DFT results

formula, space group, theory, remark, volume [Å³ per atom], observed
cubic Sn4GeC3, #215, r2SCAN, -, 18.9, -
BaSiF6, Fm-3m, optB88-vdW, -, 20.3, BaSiF6 (R-3m): volume = 13.08 Å³/atom (diffraction)
tetragonal BaMgIn3, #119, r2SCAN, -, 29.5, -
tetragonal SnGe6Si, #82, PET-OMat-S (machine-learned potential), -, 24.8, -
monoclinic Li2Al2SeS3, #5, PBEsol, -, 20.5, -
AlCu, P21/m, vdW-DF-C09, -, 13.5, AlCu (C2/m): volume = 14.03 Å³/atom (diffraction)
monoclinic Cd2Hg2ZnS5, #8, Stillinger-Weber (force field), -, 23.9, -
YCo2B2C, I4/mmm, PBEsol, -, 10.4, -
rhombohedral La2PTe, #160, PBEsol, -, 29.7, -
monoclinic Mg2Hg3SSe4, #8, PET-MAD-S 1.6 (machine-learned potential), -, 27.6, -
monoclinic Ga6Al4As5P3Sb2, #5, PBEsol, -, 23.1, -
monoclinic FeCoPt6Ni6, #8, SevenNet-0 (machine-learned potential), -, 13.1, -
rhombohedral Al2Mo5, #166, r2SCAN+D3(BJ), -, 15.2, -
Re2SSe3, P-1, r2SCAN+D3(BJ), -, 20.2, -
triclinic NiIrCu12, #2, MACE-MPA-0 (machine-learned potential), -, 12.2, -
orthorhombic MnPt3Cu, #63, PBEsol, not the ground state, 13.8, -
triclinic Si4SeS, #2, rev-vdW-DF2, doubtful: it relaxed to a cell whose proportions differ from the given one's by over 8%, 22.1, -
SrRh2Bi2, P21/m, PET-OMAD-S (machine-learned potential), -, 23.6, -
hexagonal Ti3Co2Li3, #189, MACE-MPA-0 (machine-learned potential), -, 14.9, -
monoclinic CaPdGe, #14, r2SCAN, -, 20.6, -
orthorhombic V4AlGa, #65, r2SCAN, -, 13.9, -
monoclinic Y5CS5, #12, PBEsol, -, 21.3, -
tetragonal NbPd4, #87, SevenNet-l3i5 (machine-learned potential), -, 15.8, -
orthorhombic Sr2MgSb2, #36, PBEsol, -, 33.0, -
orthorhombic MgHg2S3, #36, SevenNet-0 (machine-learned potential), -, 25.8, -
tetragonal V12Zn3HgN2, #107, PBEsol, -, 12.4, -
monoclinic Pt12SiGe3, #8, r2SCAN, -, 15.3, -
monoclinic Ca2Pd2SnGe3, #8, r2SCAN, -, 20.2, -
tetragonal Na2InGaSe4, #82, r2SCAN, -, 28.4, -
trigonal HfSnPtS6, #149, rVV10, -, 22.6, -
Zr2Ti2TeSe4S3, Pm, r2SCAN+D3(BJ), -, 23.5, -
monoclinic Pd3PtSi8, #12, HSE06, -, 15.7, -